Cu2InSn [Pmmn] by r2SCAN => a-axis lattice constant 4.116 angstrom, unit-cell parameter b 5.031 angstrom, unit cell dimension c 7.134 angstrom, crystal density 8.106 g/cm3, avg. NN distance r_NN 2.592 angstrom, shortest nearest-neighbor distance 2.498 angstrom
TaPd2 [Immm], V substituting for Pd, 1 in 18 by r2SCAN => a-axis lattice constant 2.861 angstrom, unit-cell parameter b 3.864 angstrom, unit cell dimension c 8.457 angstrom, doped-site bond distance d_avg, averaged over the 12 nearest neighbours 2.801 angstrom, relative change in mean atomic volume 0.336 %
GaB4As5 [Cm, #8], Zn_Ga center, site fraction 1/5 by r2SCAN => a-axis lattice constant 6.075 angstrom, unit-cell parameter b 17.61 angstrom, unit cell dimension c 3.450 angstrom, doped-site bond distance d_avg, averaged over the 4 nearest neighbours 2.347 angstrom, relative change in mean atomic volume -0.462 %
CaLa2Cu2Al7 [C2/m, #12] by r2SCAN => a-axis lattice constant 9.727 angstrom, unit-cell parameter b 5.616 angstrom, unit cell dimension c 9.255 angstrom
Mo2ReSnS8 [Cm, #8], Sb_Mo center, site fraction 1/4 by r2SCAN+rVV10 => a-axis lattice constant 6.849 angstrom, unit-cell parameter b 24.12 angstrom, unit cell dimension c 3.304 angstrom, doped-site bond distance d_avg, averaged over the 6 nearest neighbours 2.583 angstrom, relative change in mean atomic volume 4.238 %
Na3Mn2SbO6 [C2/m, #12] by HSE06 => a-axis lattice constant 5.493 angstrom, unit-cell parameter b 9.481 angstrom, unit cell dimension c 5.711 angstrom; vs experimental value: a = 5.49, b = 9.484, c = 5.711 Å (298 K, powder X-ray diffraction, on the paper's own axes)
epsilon-Fe, Sc_Fe center, site fraction 1/36 by r2SCAN => a-axis lattice constant 2.551 angstrom, unit cell dimension c 4.404 angstrom, doped-site bond distance d_avg, averaged over the 12 nearest neighbours 2.681 angstrom, relative change in mean atomic volume 25.84 %
VGa2Al8 [P-1, #2], Tl_Ga center, site fraction 1/6 by r2SCAN => a-axis lattice constant 3.848 angstrom, unit-cell parameter b 6.591 angstrom, unit cell dimension c 7.368 angstrom, doped-site bond distance d_avg, averaged over the 12 nearest neighbours 2.954 angstrom, relative change in mean atomic volume 2.327 %
Pt5S5Se3Te2 [P3m1, #156] by r2SCAN+D3(BJ) => a-axis lattice constant 3.710 angstrom, unit cell dimension c 25.38 angstrom
CuInCrS4 [Imma, #74] by PBEsol => a-axis lattice constant 7.006 angstrom, unit-cell parameter b 7.157 angstrom, unit cell dimension c 10.19 angstrom
ScHf2Zr3N6 [C2/m, #12] by r2SCAN => a-axis lattice constant 5.562 angstrom, unit-cell parameter b 9.631 angstrom, unit cell dimension c 5.590 angstrom, crystal density 8.929 g/cm3, avg. NN distance r_NN 2.256 angstrom, angle β between the conventional lattice vectors a and c 109.3 deg
B20 PtAl [P213] by r2SCAN => a-axis lattice constant 4.879 angstrom, crystal density 12.70 g/cm3, avg. NN distance r_NN 2.603 angstrom, average distance between Pt and its 7 nearest neighbours 2.611 angstrom; vs experimental value: a = 4.855 Å (B20), density = 12.8 g/cm³ (X-ray)
ScRh2Pt [P4/mmm], Hf substituting for Sc, 1 in 8 by r2SCAN => a-axis lattice constant 3.947 angstrom, unit cell dimension c 3.880 angstrom, doped-site bond distance d_avg, averaged over the 12 nearest neighbours 2.774 angstrom, relative change in mean atomic volume 0.207 %
ZrTaCoSi2 [I-4m2], Zn substituting for Co, 1 in 5 by PBEsol => a-axis lattice constant 3.764 angstrom, unit cell dimension c 11.06 angstrom, doped-site bond distance d_avg, averaged over the 8 nearest neighbours 2.601 angstrom, relative change in mean atomic volume 0.908 %
Ga4NAs3 [Pm, #6], Bi_As center (site 1 of 3), site fraction 1/12 by r2SCAN => a-axis lattice constant 6.278 angstrom, unit-cell parameter b 3.820 angstrom, unit cell dimension c 6.660 angstrom, doped-site bond distance d_avg, averaged over the 4 nearest neighbours 2.599 angstrom, relative change in mean atomic volume 2.453 %
Pd6Ge2S [P-62m], Mn substituting for Pd (4-fold site), 5.56% Mn by PBEsol => a-axis lattice constant 6.747 angstrom, unit cell dimension c 3.247 angstrom, doped-site bond distance d_avg, averaged over the 4 nearest neighbours 2.304 angstrom, relative change in mean atomic volume -0.515 %
Pb2CdSnSe4 [P2/m, #10], Al_Cd center, site fraction 1/4 by r2SCAN => a-axis lattice constant 7.407 angstrom, unit-cell parameter b 4.213 angstrom, unit cell dimension c 7.409 angstrom, doped-site bond distance d_avg, averaged over the 6 nearest neighbours 2.720 angstrom, relative change in mean atomic volume 0.166 %
Rh2Al5 [P63/mmc], Co substituting for Rh (9-fold site), 1 in 8 by r2SCAN => a-axis lattice constant 7.849 angstrom, unit cell dimension c 7.809 angstrom, doped-site bond distance d_avg, averaged over the 9 nearest neighbours 2.444 angstrom, relative change in mean atomic volume -1.600 %
Mg2Ni3As [P63/mmc, #194] by r2SCAN => a-axis lattice constant 4.977 angstrom, unit cell dimension c 7.479 angstrom, crystal density 6.202 g/cm3, avg. NN distance r_NN 2.498 angstrom, shortest nearest-neighbor distance 2.382 angstrom
HfCoSi [Pnma, #62], Mo_Co center, site fraction 1/8 by r2SCAN => a-axis lattice constant 6.362 angstrom, unit-cell parameter b 3.863 angstrom, unit cell dimension c 7.116 angstrom, doped-site bond distance d_avg, averaged over the 4 nearest neighbours 2.461 angstrom, relative change in mean atomic volume 2.525 %
RhCo [P3m1, #156], Ni_Co center (site 6 of 7), 4.76% Ni-doped by r2SCAN => a-axis lattice constant 2.632 angstrom, unit cell dimension c 29.13 angstrom, doped-site bond distance d_avg, averaged over the 12 nearest neighbours 2.547 angstrom, relative change in mean atomic volume -0.002 %
Cu5Se2O [P21/m, #11], S_Se center, site fraction 1/8 by PBEsol => a-axis lattice constant 3.820 angstrom, unit-cell parameter b 11.49 angstrom, unit cell dimension c 6.089 angstrom, doped-site bond distance d_avg, averaged over the 6 nearest neighbours 2.459 angstrom, relative change in mean atomic volume -0.725 %
K2YBiS4 [P2/m, #10], Pb_Bi center, site fraction 1/4 by r2SCAN => a-axis lattice constant 7.105 angstrom, unit-cell parameter b 4.087 angstrom, unit cell dimension c 7.700 angstrom, doped-site bond distance d_avg, averaged over the 6 nearest neighbours 2.863 angstrom, relative change in mean atomic volume 0.090 %
Zr6NO [R32], C substituting for O, 1 in 4 by r2SCAN (remark: doubtful: a label or description may not fit the structure that was computed) => a-axis lattice constant 5.669 angstrom, unit cell dimension c 31.54 angstrom, doped-site bond distance d_avg, averaged over the 6 nearest neighbours 2.282 angstrom, relative change in mean atomic volume 0.871 %
K2CuVS4 [Fddd, #70], P_S center, site fraction 1/16 by HSE06 => a-axis lattice constant 5.435 angstrom, unit-cell parameter b 13.10 angstrom, unit cell dimension c 23.01 angstrom, doped-site bond distance d_avg, averaged over the 2 nearest neighbours 2.237 angstrom, relative change in mean atomic volume 0.635 %
Ca7CuPt2O12 [C2, #5], Ir_Pt center, site fraction 1/4 by r2SCAN => a-axis lattice constant 9.130 angstrom, unit-cell parameter b 9.323 angstrom, unit cell dimension c 6.481 angstrom, doped-site bond distance d_avg, averaged over the 6 nearest neighbours 2.015 angstrom, relative change in mean atomic volume -0.121 %
Ti2Ag [I4/mmm, #139], In_Ti center, site fraction 1/18 by r2SCAN => a-axis lattice constant 2.941 angstrom, unit cell dimension c 11.95 angstrom, doped-site bond distance d_avg, averaged over the 12 nearest neighbours 2.914 angstrom, relative change in mean atomic volume 0.816 %
fergusonite LaNbO4 [C2/c] by r2SCAN => a-axis lattice constant 7.353 angstrom, unit-cell parameter b 11.53 angstrom, unit cell dimension c 5.213 angstrom; vs experimental value: a = 7.358, b = 11.538, c = 5.213 Å (single crystal, single-crystal X-ray diffraction, on the paper's own axes)
C15 NbCr2 [Fd-3m], Ga substituting for Cr, 1 in 16 by r2SCAN => a-axis lattice constant 6.914 angstrom, doped-site bond distance d_avg, averaged over the 6 nearest neighbours 2.523 angstrom, relative change in mean atomic volume 0.644 %
BaAgCuAs2 [P4/nmm, #129] by r2SCAN => a-axis lattice constant 4.523 angstrom, unit cell dimension c 10.49 angstrom, crystal density 7.098 g/cm3, avg. NN distance r_NN 2.743 angstrom, average distance between Ag and its 4 nearest neighbours 2.754 angstrom
In4Ga2N3As3 [P3m1, #156], Mg_In center (site 4 of 4), site fraction 1/16 by r2SCAN => a-axis lattice constant 3.766 angstrom, unit cell dimension c 19.16 angstrom, mean distance between the dopant and the closest atom 2.000 angstrom, relative change in mean atomic volume -1.337 %
tetradymite-type Sb2SeTe2, Ti_Sb center, site fraction 1/14 by rVV10 => a-axis lattice constant 4.292 angstrom, unit cell dimension c 30.15 angstrom, doped-site bond distance d_avg, averaged over the 6 nearest neighbours 2.785 angstrom, relative change in mean atomic volume -0.793 %